Calculations on In$_2$SCl$_4$ (P-1) with r2SCAN+rVV10 yield a heat of formation of -1.3 eV/atom.
Calculations on HfCd$_2$SiO$_6$ (P2$_1$/c) with r2SCAN yield a heat of formation of -2.5 eV/atom.
Calculations on Ba2V2O7 (C2/m) with r2SCANh yield a heat of formation of -3.0 eV/atom.
Calculations on In$_4$SbP$_3$ (P-43m) with r2SCAN+rVV10 yield a heat of formation of -0.3 eV/atom.
Calculations on Ga$_4$Co$_3$Fe (P4/mmm) with r2SCAN yield a heat of formation of -0.1 eV/atom.
With r2SCAN, we obtain for W$_2$MnNaO$_8$ (P-1) a heat of formation of -2.3 eV/atom.
With r2SCAN, we obtain for PbTaO2N (P31) a heat of formation of -1.8 eV/atom.
Calculations on K2Li2TlHg2VS8 (P222) with r2SCAN yield a heat of formation of -0.9 eV/atom.
With r2SCAN+rVV10, we obtain for Si$_3$SbBr (P3m1) a heat of formation of -0.1 eV/atom.
With r2SCAN, we obtain for Ti$_7$CeO$_{16}$ (Cm) a heat of formation of -3.3 eV/atom.
With HSE06, we obtain for HgAg$_2$GeSeS$_3$ (Cm) a heat of formation of -0.3 eV/atom.
Calculations on Cu$_2$La$_2$SrO$_6$ (I4/mmm) with r2SCAN yield a heat of formation of -2.5 eV/atom.
Calculations on WNa$_6$SiS$_8$ (I-4) with r2SCAN yield a heat of formation of -1.1 eV/atom.
Calculations on Al$_{31}$FeO$_{48}$ (P1) with r2SCAN yield a heat of formation of -3.2 eV/atom.
With r2SCANh, we obtain for Zn16Sn15O45(SeO3) (R3) a heat of formation of -1.7 eV/atom.
Calculations on V$_4$Bi$_2$BaO$_{16}$ (P-3) with r2SCAN+rVV10 yield a heat of formation of -2.1 eV/atom.
With r2SCAN+rVV10, we obtain for Nb$_6$ZnCu$_4$Rb$_{12}$Te$_{24}$ (C2) a heat of formation of -0.8 eV/atom.
With r2SCAN, we obtain for Hf2Zr2Pb2C3 (P-3m1) a heat of formation of -0.8 eV/atom.
With r2SCAN, we obtain for Ga$_2$IrCa$_6$ (P-62m) a heat of formation of -0.4 eV/atom.
Calculations on Al4CO4 (I-4) with r2SCAN yield a heat of formation of -2.5 eV/atom. In experiments on Al4CO4 (Cmc21), the formation enthalpy is -2303 kJ/mol (powder, 298.15 K, vapour pressure measurements).
Calculations on Bi$_2$SiO$_4$S (Pca2$_1$) with HSE06 yield a heat of formation of -1.6 eV/atom.
With r2SCAN+U, we obtain for Y3Al3Mo2O12 (Ia-3d) a heat of formation of -3.3 eV/atom.
With r2SCAN, we obtain for Al2VO4(PO4) (C2) a heat of formation of -2.8 eV/atom.
With r2SCAN, we obtain for SrNaB$_2$S$_4$ (I4/mcm) a heat of formation of -0.8 eV/atom.
With r2SCAN, we obtain for PtNiCo (Imm2) a heat of formation of -0.1 eV/atom.
Calculations on VCuTl$_2$Se$_4$ (C2) with r2SCAN+rVV10 yield a heat of formation of -0.6 eV/atom.
Calculations on GaBa$_3$NaAs$_2$Te$_2$ (P2$_1$/c) with r2SCAN+rVV10 yield a heat of formation of -1.4 eV/atom.
With r2SCAN+rVV10, we obtain for BiAs (R3c) a heat of formation of 0.0 eV/atom.
With r2SCAN, we obtain for GaNi$_2$Si$_3$ (Pn-3m) a heat of formation of -0.4 eV/atom.
Calculations on GeMoO4 (Cmmm) with r2SCAN+U yield a heat of formation of -2.0 eV/atom.
Calculations on Ca3Ti2O7 (Cmc21) with HSE06 yield a heat of formation of -3.2 eV/atom. Experimentally, Ca3Ti2O7 (Cmc21) has a formation enthalpy of -3950.5 kJ/mol (298 K).
With r2SCAN, we obtain for Zn4BeS5 (I-4m2) a heat of formation of -1.0 eV/atom.